## Nb4Ta3C2N5 [R3m]
r2SCAN meta-GGA results
volume: 10.9 Å^3/atom

## TiZrO4 [P2/c]
HSE06 hybrid DFT results
theoretical band-gap energy: 4.66 eV
experimental value: TiZrO4 (alloy, Pbcn): band gap 3.65 eV (diffuse reflectance at room temperature)

## SrFeAl2 [Cmcm]
DFT (PBEsol) results
remark: not the ground state
bulk modulus B: 51 GPa

## IrNi3Co6Al2 [P3m1]
DFT (PBEsol) results
volume: 11.2 Å^3/atom

## BeCu2ZrS4 [P1]
PET-MAD-S 1.6 (machine-learned potential) results
shear modulus (VRH average): 35.85 GPa
Young's modulus E in the Hill approximation: 94.25 GPa
highest zone-center phonon frequency of the computed cell: 640.2 cm-1
ΔE relative to the I-42m configuration: -29.25 meV/atom
Hill-averaged Poisson ratio: 0.314
polycrystalline longitudinal elastic wave velocity vl: 5.622 km s⁻¹

## CaPd2SiP [I4mm], -1% uniaxial strain along [100]
PET-OMat-S (machine-learned potential) results
volume: 17.2 Å^3/atom

## Ni3IrCa2P4 [P-4m2]
r2SCAN meta-GGA results
volume: 14.7 Å^3/atom

## MoSi3C4 [Fmm2], Aem2 order
r2SCAN meta-GGA results
remark: doubtful
ΔE relative to the Pmm2 configuration: 35.02 meV/atom

## C3H20N4S10 [Fmm2], at 1 GPa
MACE-MPA-0+D3(BJ) (machine-learned potential) results
remark: without LO-TO splitting
highest Γ-point phonon frequency: 3110 cm-1

## SnFe7 [I4/mmm]
DFT (PBEsol) results
volume: 12.0 Å^3/atom

## PtFe3 [P2/m]
PBEsol+DMFT results
largest paramagnetic-state d-shell local moment at long times: 2.295 Bohr magnetons
instantaneous d-shell moment (maximum over sites): 2.632 Bohr magnetons

## R-Nb2O5 [C2/m], +2.4% uniaxial strain along [001]
PET-OMat-S+D3(BJ) (machine-learned potential) results
volume: 14.7 Å^3/atom
experimental value: unstrained Nb2O5 (C2/m): volume 14.64 Å³/atom (diffraction)

## Zn3Ta2Zr [P4/mmm]
DFT (PBEsol) results
density of electronic states g(E) within roughly 0.2 eV on either side of the Fermi level: 0.486 states/eV per atom

## Al3AgHg4 [P4/mmm]
vdW-DF3-opt1 results
formation energy from the elements: 0.13 eV/atom

## BeGePSb [Cc]
DFT (PBEsol) results
volume: 20.7 Å^3/atom

## δ-WN [P-6m2], +1.5% uniaxial strain along [0001]
HSE06 hybrid DFT results
theoretical band-gap energy: 0.00 eV